Computed values

When InCl (cubic, P213) is measured, the formation enthalpy is -186.2 kJ/mol (298 K). We ran r2SCAN+rVV10 on β-InCl (Cmcm, #63) and found that its enthalpy of formation is -0.93 eV atom⁻¹.

In the lab, Ra (Im-3m) shows a volume of 68.22 Å³/atom (diffraction). We ran DFT (r2SCAN) on Ra (Im-3m) and found that its V/N is 72.7 Å³/atom.

When AcCdInO4 (Pnma, #62) is calculated with PET-MAD, harmonic, on a structure that the potential relaxed and DFT didn't, the lowest zone-center optical phonon frequency (MLIP, imaginary shown as negative) is 42 cm-1, the MLIP highest zone-center phonon frequency without the non-analytical correction is 515 cm-1, the minimum phonon frequency over cell-doubling q-points with a machine-learned interatomic potential (negative values denote imaginary frequencies) is 30 cm-1, the most negative phonon frequency (MLIP, 0 if no imaginary modes) is 0 cm-1, the highest phonon wavenumber calculated with a machine-learning force field is 533 cm-1 and the first moment of the normalised phonon DOS from a machine-learned potential is 252 cm-1.

In experiments on BaMg(CO3)2 (R-3c), the formation enthalpy is -2351 kJ/mol, or -2.437 eV/atom (298.15 K, temperature dependence of the solubility product). We ran DFT (r2SCAN) on BaMg(CO3)2 (R-3, #148) and found that its enthalpy of formation is -2.33 eV atom⁻¹.

When BaMgAu (Pnma, #62) is calculated with DFT (PBE), the ρ_calc is 6.63 g cm⁻³, the energy relative to competing phases is -30 meV per atom, the E_coh is 2.71 eV atom⁻¹ and the N(E_F) is 0.79 per eV per atom.

When Mn3FeS4 (I-42m, #121) is calculated with DFT (r2SCAN), the calculated lowest direct bandgap is 0.71 eV.

When Mg4Ni2SiO8 (I4/mmm, #139) is calculated with r2SCAN+U, the energy of the lowest non-ferromagnetic order relative to the ferromagnetic state is -117 meV per magnetic atom.

We ran a learned potential, on a structure that the potential relaxed and DFT didn't on Zr2AlAs2 (P-3m1, #164) and found that its equilibrium volume V_0 from ML force field relaxation only (no DFT relaxation) is 20.10 Å³/atom, its MLIP formation energy (MLIP-relaxed structure, no DFT relaxation) is -0.444 eV atom⁻¹ and its ΔE_MLIP vs. competing phases (MLIP-relaxed, not DFT-relaxed) is 632 meV per atom.